Calculated properties

BaCu2As2 (barium copper arsenide) in P4/nmm, no. 129, +2.4% shear strain between [001] and [100] by LDA → electronic DOS in a window of about ±0.2 eV centered on the Fermi energy 0.368 states/eV per atom, energy difference ΔE with respect to the unstrained lattice 2.327 meV/atom, shear stress component 1.617 GPa
SnNb2O6 (tin niobium oxide) in C2/c, no. 15, -1.5% biaxial strain in the (001) plane by HSE06 → calculated energy band gap 2.47 eV; vs experiment: unstrained SnNb2O6 (C2/c): band gap = 2.4 eV
NaLiCdO2 (sodium lithium cadmium oxide) in P3m1, no. 156, +3% biaxial strain in the (11-20) plane by r2SCAN+D4 (remark: without LO-TO splitting) → highest Γ-point phonon frequency 498 cm-1
Ta3NbS8 in R-3m by rVV10 → E_form -1.14 eV/atom
intermetallic Pt2PdAl in Fmmm, no. 69 by HSE03 → cell volume per atom 14.6 Å³/atom
intermetallic Ni2Sn in Fd-3m, no. 227 by SevenNet-l3i5 (machine-learned potential) → Hill-averaged shear modulus GH 10.85 GPa, E_Hill 31.75 GPa, elastic stiffness c11 142.1 GPa, elastic stiffness c12 140.2 GPa, elastic stiffness c44 31.87 GPa, νH 0.462
Cs2Cu2Cl2IBr in Amm2, no. 38 by PET-MAD-S 1.6 (machine-learned potential) → cell volume per atom 31.9 Å³/atom
NbAu3 in P4/nmm by MS0 → electronic DOS in a window of about ±0.2 eV centered on the Fermi energy 0.730 states/eV per atom
intermetallic TiAuCuZn in F-43m, no. 216 by HSE06 → lowest Γ-point phonon frequency excluding acoustic modes (imaginary reported as negative) 109.0 cm-1
KCaSb (potassium calcium antimonide) in P4/nmm, no. 129 by r²SCAN → E_form -0.98 eV/atom
intermetallic Mo2Al in P-3m1, no. 164 by HSE06 → cell volume per atom 15.1 Å³/atom
Al2Se5 in I4/m, -0.5% biaxial strain in the (001) plane by PBEsol+D3(BJ)-ATM → cell volume per atom 22.0 Å³/atom
In2Al2N3Sb in Pm, no. 6 by HSE06 → E_form -0.23 eV/atom
SrAg2Ga in R-3m, -0.8% uniaxial strain along [1-100] by r²SCAN → cell volume per atom 24.3 Å³/atom
BaHOI in P63mc, no. 186 by PBEsol+D3(BJ) → harmonic mean of the directional hole effective masses 1.127 m0
GaAlPSb in P-4m2, no. 115, at 1.5 GPa by HSE06 → calculated minimum vertical band gap 1.057 eV